Simulation summary

Formula  Symmetry  Case  Method  Remark  Result  expt.
Al₂MgCGe  P3m1, No. 156  [0001] axis strained uniaxially by +2.4%  WC  -  density of states within about 0.2 eV of the Fermi level 0.192 states/eV per atom  -
MoTaSe4  P-6m2  -  DFT-LDA  -  density of states within about 0.2 eV of the Fermi level 0.451 states/eV per atom  -
CuHgBr₂  P4̄m2, No. 115  -  r2SCAN+D3(BJ)  -  density of states within about 0.2 eV of the Fermi level 0.584 states/eV per atom; mean Fermi velocity 2.478 10⁵ m/s  -
ReRu3  P63/mmc  +0.75% biaxial strain in the (10-10) plane  revPBE  -  density of states within about 0.2 eV of the Fermi level 0.698 states/eV per atom  -
SnGaFe₆  P4/mmm, No. 123  -  DFT (PBE)  -  density of states within about 0.2 eV of the Fermi level 0.506 states/eV per atom; spin polarisation near the Fermi level -64.06 %; largest spin moment on one atom 2.300 μB  -
Mg3Cu3As4  P-43m  -  PBEsol+D3  -  density of states within about 0.2 eV of the Fermi level 0.496 states/eV per atom  -
L10 FePd  -  -  r2SCAN meta-GGA  -  density of states within about 0.2 eV of the Fermi level 0.585 states/eV per atom; mean Fermi velocity 5.312 10⁵ m/s; spin polarisation near the Fermi level -55.20 %; largest spin moment on one atom 3.167 μB  ordered moment = 3.01 μB (for Fe, extrapolated from room temperature to 0 K, by neutron diffraction)
CaHg2P2  I4/mmm  on the lattice of CaHg2As2  PBE+D3(BJ)  -  density of states within about 0.2 eV of the Fermi level 0.433 states/eV per atom  -
AgCoZr₂  Amm2, No. 38  -1.5% biaxial (010) strain at constant perpendicular cell length  DFT (PBE)  -  density of states within about 0.2 eV of the Fermi level 0.864 states/eV per atom; mean Fermi velocity 2.197 10⁵ m/s; energy relative to the unstrained cell 7.793 meV/atom; mean in-plane stress, positive in tension -4.511 GPa  -
NbW  Pm3̄m, No. 221  pressure: 8 GPa  DFT (PBE)  -  density of states within about 0.2 eV of the Fermi level 0.569 states/eV per atom; mean Fermi velocity 8.387 10⁵ m/s  -
ordered In₀.₂₅Ga₀.₇₅N  Pm3̄m, No. 221  -  DFT (PBE)  -  density of states within about 0.2 eV of the Fermi level 0.066 states/eV per atom  -
Ti2W5  Fmmm  +1.5% uniaxial strain along [001]  DFT (PBE)  -  density of states within about 0.2 eV of the Fermi level 0.893 states/eV per atom  -
NbCrN₂  P4/mmm, No. 123  [001] axis strained uniaxially by +1.6%  PW91  -  density of states within about 0.2 eV of the Fermi level 0.456 states/eV per atom; mean Fermi velocity 5.930 10⁵ m/s; spin polarisation near the Fermi level 7.34 %; largest spin moment on one atom 2.729 μB  -
AlTb₃  Pm3̄m, No. 221  [111] axis strained uniaxially by -2%  rSCAN  -  density of states within about 0.2 eV of the Fermi level 0.769 states/eV per atom; mean Fermi velocity 2.227 10⁵ m/s; spin polarisation near the Fermi level 5.68 %; largest spin moment on one atom 6.093 μB  -
B3InN2As2  P3m1  -  AM05  -  density of states within about 0.2 eV of the Fermi level 0.065 states/eV per atom  -
PtCo₄Fe₃  Cmmm, No. 65  [001] axis strained uniaxially by -1.2%  AM05  -  density of states within about 0.2 eV of the Fermi level 0.690 states/eV per atom; spin polarisation near the Fermi level -46.77 %; largest spin moment on one atom 2.728 μB  -
VHfO₄  Cmmm, No. 65  -  DFT (PBE)  -  density of states within about 0.2 eV of the Fermi level 0.515 states/eV per atom; spin polarisation near the Fermi level 100 %; largest spin moment on one atom 0.910 μB  -
ZrNb5  P2/m  +0.75% uniaxial strain along [010]  PBE+SOC  -  density of states within about 0.2 eV of the Fermi level 1.509 states/eV per atom  -
MnP-type nickel monosilicide  Pnma, No. 62  -  r2SCAN meta-GGA  -  density of states within about 0.2 eV of the Fermi level 0.259 states/eV per atom  -
NiAg2Zn  P4/mmm  -  DFT (PBE)  -  density of states within about 0.2 eV of the Fermi level 0.285 states/eV per atom; mean Fermi velocity 6.449 10⁵ m/s  -
MnCo3  P4/mmm  -1% biaxial strain in the (001) plane  DFT (PBEsol)  doubtful  density of states within about 0.2 eV of the Fermi level 1.104 states/eV per atom  -
InBiMnTe₄  -  two-dimensional (2D) nanosheet  rSCAN  -  density of states within about 0.2 eV of the Fermi level 0.119 states/eV per atom; spin polarisation near the Fermi level 82.51 %; largest spin moment on one atom 4.250 μB  -
Hf2Nb2VC5  R3m  at 1.5 GPa  DFT (PBEsol)  -  density of states within about 0.2 eV of the Fermi level 0.342 states/eV per atom  -
L10 TiGa  P4/mmm  -  DFT-LDA  -  density of states within about 0.2 eV of the Fermi level 0.669 states/eV per atom; mean Fermi velocity 4.360 10⁵ m/s  -
LuPt5  P6/mmm  -  PBE+SOC  -  density of states within about 0.2 eV of the Fermi level 0.712 states/eV per atom  -
PtPdAuIn  Pmm2  -  DFT (PBE)  -  density of states within about 0.2 eV of the Fermi level 0.288 states/eV per atom; mean Fermi velocity 8.303 10⁵ m/s  -
Cr₂SbCl  R3̄m, No. 166  -  DFT (PBEsol)  -  density of states within about 0.2 eV of the Fermi level 0.340 states/eV per atom; mean Fermi velocity 3.364 10⁵ m/s; spin polarisation near the Fermi level 72.55 %; largest spin moment on one atom 3.695 μB  -
Ba2RuNbO6  P4/mmm  +2% uniaxial strain along [110]  r2SCAN meta-GGA  -  density of states within about 0.2 eV of the Fermi level 0.205 states/eV per atom; spin polarisation near the Fermi level -72.72 %; largest spin moment on one atom 0.886 μB; energy relative to the unstrained cell 3.885 meV/atom; uniaxial stress, positive in tension 4.883 GPa  -
CoAuSi4  R-3m  +0.8% biaxial strain in the (10-10) plane  vdW-DF  -  density of states within about 0.2 eV of the Fermi level 0.354 states/eV per atom  -
SnLiC₃  P4mm, No. 99  in the LiSnO₃ lattice  DFT (PBEsol)  -  density of states within about 0.2 eV of the Fermi level 0.318 states/eV per atom  -
HfTiSi4  F222  at 2.5 GPa  DFT (PBEsol)  -  density of states within about 0.2 eV of the Fermi level 0.347 states/eV per atom  -
Cd₂CuAuSi₂  F222, No. 22  -  vdW-DF  -  density of states within about 0.2 eV of the Fermi level 0.381 states/eV per atom  -